First-principles data

With Tersoff (force field), we obtain for SiGe (Pmma) a volume of 21 A^3/atom.
With MEAM (force field), we obtain for intermetallic Mn₃FeNi₂ (P4/mmm) (biaxial ε∥ = -1.5%, (110) plane) (remark: without LO-TO splitting) a top zone-centre optical mode of 323 cm⁻¹.
Calculations on InGaNSb (Pmn21) with PET-OMat-S (machine-learned potential) (remark: doubtful: it relaxed to a cell whose proportions differ from the given one's by over 8%) yield a lowest ω_opt(Γ) (< 0 if imaginary) of 33.72 cm⁻¹.
Calculations on the tantalum platinum germanide TaPtGe (P2₁/m) with PET-OMat-S (machine-learned potential) yield a polycrystalline shear modulus in the Voigt-Reuss-Hill approximation of 58.05 GPa, an E_Hill of 156.0 GPa, a polycrystalline Poisson's ratio ν (Hill average) of 0.344, a longitudinal acoustic velocity (polycrystalline average) of 4.032 km/s, a vt (polycrystal) of 1.967 km/s and a Debye temperature ΘD from the average sound velocity of 258.1 K.
With HISS, we obtain for RhTeS2 (C2/m) (+0.8% biaxial strain in the (001) plane) a volume of 21 A^3/atom.
When RhSb (Pnma) is measured, the volume is 18.26 Å³/atom (diffraction). With DFT (r2SCAN), we obtain for the rhodium antimonide RhSb (P6₃/mmc) a volume of 19 A^3/atom.
With MS2, we obtain for zinc-blende GaAs (F-43m) (+3.6% uniaxial strain along [111], other dimensions held) an E_strained − E_unstrained of 13.26 meV per atom and a σ_uniaxial (tensile > 0) of 4.983 GPa.
With SevenNet-0 (machine-learned potential), we obtain for Ca2ZnAs2 (Cmc21) a volume of 24 A^3/atom.
Calculations on intermetallic Sr₅Mg (P6̄2m) with MACE-MPA-0 (machine-learned potential) yield a volume of 48 A^3/atom.
Calculations on GeVTe₃ (R3̄) with rVV10 yield an electronic DOS in a window of about ±0.2 eV centered on the Fermi energy of 0.768 states/eV per atom, a spin polarisation of the electronic states near the Fermi level of 91.97 % and a maximum site-projected spin moment of 2.029 μ_B.
Calculations on Ti₂N₂O (I4/mmm) with PET-OMAD-S (machine-learned potential) yield a volume of 14 A^3/atom.
With DFT-PBEsol, we obtain for intermetallic Ru₂RhAl₃ (P4/mmm) a lattice constant a of 2.970 angstrom, a unit cell dimension c of 8.944 angstrom, a calculated density of 8.124 g/cm^3 and an average nearest-neighbor distance of 2.566 angstrom.
Calculations on the cadmium yttrium carbide CdY₃C (Pm3̄m) with DFT-PBEsol yield a direction-averaged resistivity scaling figure of merit (ρ0λ) of 13.54 10⁻¹⁶ Ω m², a polycrystalline Poisson's ratio ν (Hill average) of 0.281, a longitudinal acoustic velocity (polycrystalline average) of 4.788 km/s, a vt (polycrystal) of 2.642 km/s and a Debye temperature ΘD from the average sound velocity of 307.8 K.
With r²SCAN+SOC, we obtain for intermetallic V₂MoRu (Fm3̄m) (remark: doubtful) an average electron speed at the Fermi level of 3.059 10⁵ m/s.
With r²SCAN+D3(BJ), we obtain for the barium cadmium tin oxide BaCdSnO₄ (Pmc2₁) a hole effective mass (harmonic mean over directions) of 2.707 m_e.
Calculations on the barium copper yttrium selenide BaCuYSe₃ (P2₁/m) with DFT-PBEsol yield a lowest ω_opt(Γ) (< 0 if imaginary) of 45.85 cm⁻¹, a direction-averaged lattice contribution to the thermal conductivity at 300 K of 1.666 W m-1 K-1 and a mean phonon thermal conductivity κph at 300 K, excluding phonon-isotope scattering of 1.675 W m-1 K-1.
Calculations on Sn2Sb2Te5 (Cm) with r²SCAN+SOC yield a ΔHf of -0.1 eV atom⁻¹.
As measured, unstrained Be (P63/mmc) has a band gap of 0 eV (a metal, no gap). With DFT-PBEsol, we obtain for Be (P6₃/mmc) (strained +1.8% in shear between [0001] and [112̄0]) a calculated VBM–CBM gap of 0.0 eV.
With DFT-PBEsol, we obtain for the strontium cadmium sulfide Sr₄CdS₅ (I4/mmm) a volume of 25 A^3/atom.
Calculations on intermetallic Y₂CuGa (Fm3̄m) with PET-OMAD-S (machine-learned potential) (remark: without LO-TO splitting) yield a top zone-centre optical mode of 160 cm⁻¹.
With SevenNet-0 (machine-learned potential), we obtain for SnSi3CGe3 (Pm) a polycrystalline shear modulus in the Voigt-Reuss-Hill approximation of 23.84 GPa, an E_Hill of 63.28 GPa, a highest Gamma-point phonon wavenumber of the calculated cell of 619.6 cm⁻¹, a polycrystalline Poisson's ratio ν (Hill average) of 0.327, an empirically predicted hardness HV of 3.600 GPa and a longitudinal acoustic velocity (polycrystalline average) of 4.595 km/s.
Calculations on intermetallic Mg₅Y (P2/m) with DFT-PBEsol yield a lattice constant a of 4.564 angstrom, a cell length b of 4.757 angstrom, a unit cell dimension c of 7.013 angstrom, a calculated density of 2.425 g/cm^3, an average nearest-neighbor distance of 3.135 angstrom and a mean Y–neighbor distance (12 nearest neighbors) of 3.266 angstrom.
Calculations on Na2LiAg2AuC6 (C2) with DFT (r2SCAN) yield a calculated density of 3.802 g/cm^3, an average nearest-neighbor distance of 1.742 angstrom, a lattice constant a of 11.25 angstrom, a cell length b of 7.192 angstrom, a unit cell dimension c of 6.727 angstrom and an angle β between the conventional lattice vectors a and c of 120.4 °.
Calculations on intermetallic HfV₂Ga₄ (I4/mmm) with SG4 yield a ΔHf of -0.4 eV atom⁻¹.
Calculations on the scandium gold nickel boride ScAu₂NiB (P4/mmm) with hybrid DFT (HSE06) yield a ΔHf of -0.2 eV atom⁻¹.
With rVV10, we obtain for CNH₆F (R3m) a lowest ω_opt(Γ) (< 0 if imaginary) of 127.6 cm⁻¹.
With RPA@r²SCAN, we obtain for TaRhPtZn (I-4m2) a ΔHf of -0.6 eV atom⁻¹.
With DFT (LDA), we obtain for the potassium rubidium aluminum telluride KRbAl₂Te₄ (P2/m) (remark: without LO-TO splitting) a top zone-centre optical mode of 369 cm⁻¹.
Calculations on the tungsten boride W₂B (I4/mcm) with DFT-PBEsol yield an electronic DOS in a window of about ±0.2 eV centered on the Fermi energy of 0.571 states/eV per atom.
With DFT-PBEsol, we obtain for intermetallic Pt₂Pd (Fmmm) an electronic DOS in a window of about ±0.4 eV centered on the Fermi energy of 1.548 states/eV per atom.
With HSE06+D3(BJ), we obtain for Sb4SSeTe4 (Pm) a calculated smallest direct gap of 0.771 eV.
Experiment gives NiAl (Pm-3m) a volume of 11.96 Å³/atom (diffraction). With rSCAN, we obtain for intermetallic NiAl (P3m1) a volume of 12 A^3/atom.